First-principles data

- titanium tin selenide (Ti3SnSe8), 2D sheet, +2% biaxial strain in its plane: GGA-PBEsol work function 5.42 eV
- AgCuPtSn (space group F-43m): WC density of states within about 0.2 eV of the Fermi level 0.331 states/eV per atom, mean Fermi velocity 9.925 10⁵ m/s
- Sn2SSe3 (space group #164), P-3m1 order with 12% unlike pairs: LDA calculated smallest direct gap 0.852 eV
- rock-salt YBi (space group Fm-3m): MACE-MPA-0 (machine-learned potential) volume 32.0 Å³/atom
- magnesium zinc telluride (MgZnTe2) (space group #115), +2% biaxial strain in the (001) plane: LDA calculated band gap 1.28 eV
- NbMo intermetallic (space group #221), on the lattice of WMo: SevenNet-l3i5 (machine-learned potential) (remark: without LO-TO splitting) highest zone-center phonon 203 cm-1
- BVSe4 (space group #65), at 15 GPa: GGA-PBEsol magnetic moment 0.06 μB/atom
- α-Bi2Pd (space group #12), started as C2/m: PBE+D3(BJ) volume 24.8 Å³/atom [experiment: volume 24.95 Å³/atom (diffraction)]
- InGaSe2 (space group R3m): HSE06@PBE calculated smallest direct gap 0.781 eV
- strontium copper tungsten sulfide (Sr2CuWS6) (space group #225): GGA-PBE volume 21.7 Å³/atom
- indium gallium aluminum antimonide (InGa3Al3Sb7) (space group #8): GGA-PBE (remark: doubtful: it includes the strain energy of another functional's geometry) formation energy -0.16 eV/atom
- GeS (space group P63mc): rev-vdW-DF2 density 3.446 g/cm³, mean distance to the nearest neighbour 2.473 Å, lattice constant a 4.583 Å, lattice constant c 5.547 Å, shortest distance from Ge to another atom 2.473 Å [experiment: GeS (amorphous): density 3.31 g/cm³]
- Si3GeSn2 (space group #44), +1.5% biaxial strain in the (001) plane, other dimensions held: GGA-PBEsol energy relative to the unstrained cell 5.022 meV/atom, mean in-plane stress, positive in tension 2.162 GPa
- GeSi2N4 (space group Pm), +1.6% uniaxial strain along [100], other dimensions held: GFN1-xTB (tight binding) energy relative to the unstrained cell 2.171 meV/atom, uniaxial stress, positive in tension 3.719 GPa
- barium strontium titanium oxide (Ba2SrTi3O9) (space group #25), +1% uniaxial strain along [010]: GGA-PBE lowest optical phonon at the zone centre (negative if imaginary) -169.2 cm⁻¹
- InGaPAs (space group #160), +0.75% biaxial strain in the (0001) plane: MS2 calculated smallest direct gap 0.362 eV
- L12 Ni3Fe, +1.2% biaxial strain in the (001) plane: GGA-PBE calculated band gap 0.00 eV
- CuGaSSe (space group #156), +0.75% uniaxial strain along [0001]: GGA-PBEsol volume 20.3 Å³/atom
- Mo2RuCo intermetallic (space group #123): optB86b-vdW density of states within about 0.2 eV of the Fermi level 0.949 states/eV per atom, mean Fermi velocity 4.531 10⁵ m/s
- InVS2Se2 (space group Cm), +0.75% uniaxial strain along [001]: PBE+D3(BJ) lattice constant a 11.22 Å, lattice constant b 3.621 Å, lattice constant c 6.669 Å, density 4.905 g/cm³, mean distance to the nearest neighbour 2.434 Å, shortest distance from S to its first shell of neighbours 2.330 Å
- MnCo4Ni3 intermetallic (space group #115): GGA-PBE volume 11.1 Å³/atom
- AlSbO4 (space group #152), at 1.5 GPa: GGA-PBE change in volume -6.252 %
- Th2N2Te (space group #139): mBJ (remark: doubtful) electron effective mass 0.75 m_e
- SnSb2Se2Te2 (space group #166), +1.6% biaxial strain in the (0001) plane: LDA volume 27.7 Å³/atom